Crystal; Space group; System; Method; Cell volume per atom [A^3/atom]; observed
ScNbO4; P-4m2; -; PBE; 10.8; -
B2 ScRu; Pm-3m; -1.2% uniaxial deformation along [001]; MACE-MPA-0 (machine-learned potential); 16.5; unstrained ScRu (Pm-3m): volume = 16.43 Å³/atom (diffraction)
hexagonal close-packed molybdenum; -; -; PBEsol; 15.6; Mo (Im-3m): volume = 15.57 Å³/atom (diffraction)
ordered Sr0.5Ba0.5TiO3; Fm-3m; -; PBE; 12.6; -
HfSnO4; P4/mmm; -; PBEsol; 10.8; -
ordered W0.5Mo0.5O3; Imma; +3% biaxial strain parallel to (001); PET-MAD-S 1.6 (machine-learned potential); 14.5; -
Zr5TiN6; Pmmm; -1% biaxial strain parallel to (001); r2SCAN; 11.5; -
L12 Zr3Al; -; -; PBEsol; 20.3; volume = 21.18 Å³/atom (diffraction)
GeSi5; C2/m; -; Tersoff (force field); 20.4; -
Si2GeSn; P3m1; +1.5% biaxial strain in the (0001) plane; r2SCAN; 24.9; -
BaSrZr2O6; Amm2; +2% biaxial strain in the (001) plane; MACE-MPA-0 (machine-learned potential); 15.5; -
HfTaGe2; P4/mmm; -; MACE-MPA-0 (machine-learned potential); 18.7; -